At the r2SCAN meta-GGA level, γ-MnP4 shows a volume per atom of 14 Å³/atom. As measured, MnP4 (P-1) has a volume of 14.60 Å³/atom (diffraction).

At the r2SCAN meta-GGA level, layered RhLiO2 shows a volume per atom of 9 Å³/atom.